YbZnSn (P63mc): theory against experiment

Band gap
- calculated, PBEsol: 0.00 eV
- calculated, r2SCAN+SOC: 0.00 eV
- calculated, r²SCAN: 0.00 eV
- calculated, HSE06: 0.00 eV
- calculated, r2SCAN+rVV10: 0.00 eV
- lab: 0 eV (metallic, no gap)

Resistivity at 300 K
- calculated, r²SCAN: 17.93 μΩ cm
- lab: 440 μΩ cm (300 K)

Lattice constant c
- calculated, r²SCAN: 7.371 Å
- lab: 7.477 Å (X-ray diffraction)
- lab: 7.476 Å (diffraction)

Volume
- calculated, r²SCAN: 22.75 Å³/atom
- calculated, PBEsol: 21.93 Å³/atom
- calculated, MACE-MPA-0 (machine-learned potential): 23.34 Å³/atom
- calculated, r2SCAN+rVV10: 22.31 Å³/atom
- lab: 23.32 Å³/atom (diffraction)

Lattice constant a
- calculated, r²SCAN: 4.625 Å
- lab: 4.647 Å (X-ray diffraction)
- lab: 4.649 Å (diffraction)